Computed values

Calculations on arsenic(III) oxide (As2O3) (P-421c) with evGW0 yield a theoretical energy gap of 6.18 eV. In experiments on As2O3 (monoclinic, P21/c), the band gap is 4.0 eV.
With r²SCAN+U, we obtain for ZrV2O6 (Aea2) an average volume per atom of 10.2 Å3/atom.
Calculations on γ-lithium metaborate with DFT (r2SCAN) yield a theoretical energy gap of 8.14 eV. Experimentally, LiBO2 (P21/c) has an optical gap of 7.56 eV (vacuum-UV transmission cutoff).
Calculations on ScAlP2 (Pmn21) with r²SCAN+rVV10 yield an average volume per atom of 20.3 Å3/atom.
Calculations on InMo2N3 (P-3m1) with DFT (r2SCAN) yield a magnetic moment of 0.00 μ_B/atom.
Calculations on bridgmanite (MgSiO3) (Pnma) (compare: structure) with LDA against the same structure relaxed again yield a relative energy ΔE_LDA with respect to the trial's reported lower-energy structure of 109 meV per atom.
With r²SCAN+U, we obtain for FePtInO5 (P2/m) a magnetic moment of 0.00 μ_B/atom.
Calculations on HfVZn2 (Fm-3m) with DFT (r2SCAN) yield a magnetic moment of 0.00 μ_B/atom.